First-principles data

formula  space group  theory  average volume per atom [Å³/atom]  experiment
rutile titanium(IV) oxide  #136  BLYP  11  volume = 10.38 Å³/atom (diffraction)